Calculated properties

AM05 predicts that ZnNiPtAl [I-4m2] has a volume of 12.9 Å³ per atom.
HSE06 hybrid DFT predicts that Ni2YGeSb [Fmm2] has a volume of 17.5 Å³ per atom.
SCAN+rVV10 predicts that BTe [R3m] has a volume of 20.9 Å³ per atom.
HSE06 hybrid DFT gives Ru2LaGeP [I4mm] a volume of 17.6 Å³ per atom.
GGA-PBEsol predicts that Sr2CaInC [P4/mmm] has a volume of 29.1 Å³ per atom.
SCAN+rVV10 predicts that TiCo4Pt [F-43m] (remark: doubtful) has a volume of 11.9 Å³ per atom.
GGA-PBEsol gives Co2MoW2Ta [Fmm2] a volume of 14.1 Å³ per atom.
DFT-LDA predicts that KLiSe [P4/nmm] has a volume of 22.5 Å³ per atom. Measurements on KLiSe (P4/nmm) find a volume of 24.62 Å³/atom (diffraction).